Calculated properties

- GaAl3PAs3(11-20) surface (R3m), 10.0-Å-thick slab: HSE06 E_vac − E_VBM 5.78 eV
- bcc Mo(0 0 1) surface, 9.4-Å-thick slab: RPBE (remark: doubtful: it includes the strain energy of another functional's geometry) surface energy σ 3.07 J m⁻²; vs experiment: Mo (Im-3m): mean surface energy 2.6 J/m²
- ullmannite (NiSbS), (0 0 1) surface, 8.8-Å-thick slab: MACE-MPA-0 (machine-learned potential) surface energy σ 0.52 J m⁻²
- Cd2Al3InO8 (R-3m): MACE-MPA-0 (machine-learned potential) transverse elastic wave velocity in the polycrystal 3.402 km/s, Debye temperature ΘD from the average sound velocity 500.2 K
- Nb2VCN2 (I4/mmm), neutral Nb vacancy (Vac(Nb)), 30-atom host supercell, chemical potentials taken from the elemental phases: PET-OMat-S (machine-learned potential) energy of formation 1.60 eV
- InGaAsSb (Pmm2): PBE cell volume per atom 29.9 Å3/atom
- zinc-blende AlAs: r2SCAN0 calculated largest gap near EF 3.150 eV, calculated gap between the highest occupied and lowest unoccupied levels 3.150 eV; vs experiment: band gap 2.16 eV
- Sn3Se2Te (P-3m1), Bi incorporated on the Te sublattice (Bi(Te)), 1-in-4 replacement: PBEsol unit-cell edge length a 4.250 Å, unit cell dimension c 10.62 Å, ⟨d⟩ from the doped site to its 6 NNs 3.088 Å, change in average atomic volume -0.198 %